rock-salt HfN [No. 225] | r2SCAN | DOS within ~0.4 eV of EF: 0.297 states/eV per atom | Hill-averaged shear modulus GH: 169.0 GPa | E_VRH: 425.1 GPa | C11: 627.0 GPa | C12: 124.8 GPa | C44: 129.0 GPa; vs expt.: shear modulus 202 GPa (cubic), Young's modulus 498 GPa (rock salt, orientation average from single-crystal elastic constants), C11 679 GPa (295 K, neutron scattering), C12 119 GPa (rock salt), C44 150 GPa (rock salt)